Simulation summary

Task: estimate the HSE12 result for Be6NiO8 (Fm-3m).
Answer: bulk modulus 235 GPa

Q: What does r2SCAN give for bismuth incorporated on the germanium sublattice (next to 8 Pd and 1 Zr) in ZrPd3Ge2 (Pmc21) (1 in every 8 substituted)?
A: The substitution energy is 0.83 eV.

Q: What does optPBE-vdW give for hydrogen incorporated on the oxygen sublattice in scheelite-type ZrSiO4 (1 in every 16 substituted)?
A: The net spin moment of the cell is 1 μB and the largest spin moment on one atom is 0.363 μB.

Task: estimate the HSE06 result for V3Cr (C2/m).
Answer: calculated band gap 0.00 eV

Q: What does LDA give for phosphorus incorporated on the tellurium sublattice (site 1 of 5) in MgCd5SeTe5 (Pm) (1 in every 10 substituted)?
A: The calculated widest gap near the Fermi level is 0.573 eV and the calculated gap between filled and empty levels is 0.000 eV.

Q: What does r2SCAN+SOC give for Lu substituting for Y in Y2GaTe (R-3m) (1 in 14) (remark: doubtful: it includes the strain energy of another functional's geometry)?
A: The substitution energy is 0.35 eV.

Q: What does r2SCAN give for molybdenum incorporated on the tungsten sublattice in Ti2WC2 (R3m) (Mo doping level: 14.3%)?
A: The density of states within about 0.4 eV of the Fermi level is 0.287 states/eV per atom.

Task: estimate the r2SCAN result for a neutral vacancy on the copper sublattice (4-fold site) in Sr2PdCu3Sn4 (P-4m2) (30-atom host supercell).
Answer: mean outward shift of the defect site's first shell of neighbours -0.053 Å and largest shift of a host atom 0.127 Å

Q: What does r2SCAN+D3(BJ) give for ordered GaGeTe0.5S0.5 (P2/m)?
A: The mean electron effective mass is 0.15 m_e.

Task: estimate the HSE06 result for WAlO4 (C2/m).
Answer: lattice constant a 9.105 Å, lattice constant b 5.715 Å, lattice constant c 4.556 Å, density 7.706 g/cm³, mean distance to the nearest neighbour 1.898 Å and β of the conventional cell 92.36 °
In experiments on it, a = 9.069, b = 5.705, c = 4.541 Å (X-ray diffraction, on the paper's own axes) and the density is 7.69 g/cm³ (single crystal).

Q: What does AM05 give for ScTiCu4GaAl (P4/mmm)?
A: The density of states within about 0.4 eV of the Fermi level is 0.324 states/eV per atom.

Q: What does r2SCAN give for BaP3 (C2/m)?
A: The bulk modulus is 46 GPa.

Q: What does LDA give for MgIrZn2 (I4/mmm) (remark: doubtful: it includes the strain energy of another functional's geometry)?
A: The formation energy is -0.30 eV/atom.

Task: estimate the r2SCAN result for Rh5AuIn4 (P4/mmm).
Answer: density of states within about 0.4 eV of the Fermi level 0.496 states/eV per atom

Q: What does M05-2X give for a neutral vacancy on the nitrogen sublattice in HgC4N2H4Br2 (C2/m) (26-atom host supercell)?
A: The calculated gap between filled and empty levels is 4.702 eV, the net spin moment of the cell is 1 μB and the largest spin moment on one atom is 0.255 μB.

Q: What does HSE03 give for the (11-20) surface of PdAgSn2 (P-3m1) (10.4-Å-thick slab) (remark: doubtful: it includes the strain energy of another functional's geometry)?
A: The surface energy is 0.81 J/m2.